| Compound | Symmetry | Case | Method | Remark | Highest Γ-point phonon frequency [cm-1] | measured |
|---|---|---|---|---|---|---|
| Ta₃Ga | Cmmm | - | PET-OMat-S (machine-learned potential) | without LO-TO splitting | 207 | - |
| Al₄P₂AsSb | Pmm2 | 2 GPa | DFT-PBEsol | without LO-TO splitting | 416 | - |
| InGaSSe | - | ultrathin sheet, in-plane strain: +1.5%, biaxial | DFT (LDA) | without LO-TO splitting | 313 | - |
| 2H-WSe₂ | - | -0.75% isotropic strain within the (0001) plane | GFN1-xTB (tight binding) | without LO-TO splitting | 314 | unstrained WSe2 (P63/mmc): highest zone-centre phonon 310 cm⁻¹ (resonant Raman scattering) |
| TaV₃O₈ | Amm2 | - | MACE-MPA-0 (machine-learned potential) | without LO-TO splitting | 848 | - |
| CsTlBrF₂ | Imm2 | - | PET-MAD-S 1.6 (machine-learned potential) | without LO-TO splitting | 381 | - |
| MoSSe | - | sheet, +1% biaxial strain in its plane | DFT-r2SCAN | without LO-TO splitting | 423 | - |
| TiMoN2 | P-3m1 | - | PET-OMat-S (machine-learned potential) | without LO-TO splitting | 565 | - |
| GeSn5N8 | Pm | - | SevenNet-0 (machine-learned potential) | without LO-TO splitting | 738 | - |
| V₂Ta₃C₅ | C2/m | - | PET-MAD-S 1.6 (machine-learned potential) | without LO-TO splitting | 665 | - |
| Ta₃W₂N₅ | Amm2 | - | MACE-MPA-0 (machine-learned potential) | without LO-TO splitting | 492 | - |
| α′-Ag₃In | Pm3̄m | 15 GPa | DFT-PBEsol | without LO-TO splitting | 206 | - |